Simulation summary

When ZrNiLi2O4 in P4/mmm is calculated with DFT (PBE), the volume is 9.5 Å³/atom. We ran r2SCAN+rVV10 on BiXeBr3 in Fd-3m and found that its volume is 43.7 Å³/atom. When BiKF6 in P-31c is calculated with r2SCAN meta-GGA, the volume is 19.1 Å³/atom. Experimentally, BiKF6 (P-4c2) has a volume of 17.33 Å³/atom (diffraction). When FeO(OH)·H2O in Cm is calculated with r2SCAN+U+rVV10, the volume is 7.7 Å³/atom. We ran r2SCAN meta-GGA on BaKAsO4 in Pnma and found that its volume is 16.9 Å³/atom. We ran r2SCAN+U on quadruple perovskite Fe4Cu3CeO12 in Im-3 and found that its volume is 10.1 Å³/atom. When Mo2MnO4 in Fd-3m is calculated with r2SCAN+U, the volume is 12.6 Å³/atom. We ran r2SCAN+rVV10 on Tl3SbSe3 in R3m and found that its volume is 30.1 Å³/atom. We ran r2SCAN+rVV10 on Gd(NO3)(OH)2 in P21 and found that its volume is 9.8 Å³/atom. In experiments on it, the volume is 10.11 Å³/atom (296 K, diffraction). When Re3V in Ama2 (treated as non-magnetic) is calculated with DFT (PBE), the volume is 14.7 Å³/atom. When Bi2Pb2S5 in P-3m1 is calculated with r2SCAN+rVV10, the volume is 26.1 Å³/atom. When Sn3As2 in R-3m is calculated with r2SCAN meta-GGA, the volume is 25.7 Å³/atom.